Calculated properties

r²SCAN predicts that a chalcopyrite ZnGeN2(116) slab (remark: may be polar) has a surface energy of 2.4 J/m².
r²SCAN gives the (01-12) surface of PbCdF6 (space group R-3) a surface energy of 0.3 J/m².
r²SCAN gives a Li2RuSi3(21-30) slab (space group P6_3/mmc, No. 194) a work function of 4.0 eV.
r²SCAN gives RhPS (space group P2_13, No. 198) an electronic permittivity by r2SCAN of 15.55.
r2SCAN+U predicts that LuCu6Ta7O22 (space group P-1, No. 2) has a density of 8.38 g/cm³ and an energy above competing phases of 31 meV/atom.
r²SCAN predicts that CmVO4 (space group P21/c) has an energy of formation of -3.1 eV per atom.
a thermal average over PBEsol's bands (fitted to HSE06's, with spin-orbit coupling) predicts that ZrI2 (space group P6_3/mmc, No. 194) (carriers: holes) has a holes' conductivity mass on HSE06's bands of 0.469 mₑ.
Boltzmann transport with scattering in proportion to the density of states (r2SCAN's bands fitted to HSE06's, with spin-orbit coupling) gives Li3Ti5Co3Ni2Ge5 (space group I-4m2, No. 119) (temperature: 600, bands: hse06, doping: 21) a Seebeck coefficient with 10²¹ electrons per cm³ at 600 K, with scattering in proportion to the density of states of -76 μV/K and a Seebeck coefficient with 10²¹ holes per cm³ at 600 K, with scattering in proportion to the density of states of 199 μV/K.
r²SCAN gives BaMg2Bi2 (space group P-3m1) (temperature: 300) a lattice thermal conductivity in its best direction at 300 K by the Boltzmann equation in r2SCAN of 6.92 W/(m K), a mean lattice thermal conductivity with one isotope of each element at 300 K by the Boltzmann equation in r2SCAN of 6.78 W/(m K), a share of the heat-carrying phonons' scattering that is by four-phonon collisions at 300 K by the Boltzmann equation in r2SCAN of 20.0 %, a free path beyond which half of the heat is carried at 300 K by the Boltzmann equation in r2SCAN of 43.0 nm, a lattice thermal conductivity along a at 300 K by the Boltzmann equation in r2SCAN of 6.92 W/(m K) and a lattice thermal conductivity along b at 300 K by the Boltzmann equation in r2SCAN of 6.92 W/(m K).
r2SCAN+rVV10 predicts that the (100) surface of Mg8CuAg7Sb8 (space group F-43m) has a work function of 4.1 eV.
r²SCAN predicts that BeAlRhSe4 (space group Imma) has a density of 5.65 g/cm³, an energy above competing phases of 38 meV/atom and a cohesive energy of 4.06 eV/atom.
HSE gives BaAlON (space group Pbca, No. 61) a computed band gap of 3.6 eV.
r2SCAN+rVV10 predicts that NiHf3Se6 (space group P6_3cm, No. 185) has a shear modulus of 36 GPa and a Young's modulus of 90 GPa.
r2SCAN+rVV10 predicts that As2Te3 (space group P-3m1) has a volume of 29 Å³ per atom. In experiments on As2Te3 (C2/m), the volume is 28.25 Å³/atom (diffraction).
r2SCAN+rVV10 gives a KMg2BiSe(100) slab (space group P2_1/c, No. 14) a surface energy of 0.5 J/m².
r2SCAN+D4 predicts that a BiAsO3(001) slab (space group P2_1, No. 4) has an ionization potential of 6.0 eV.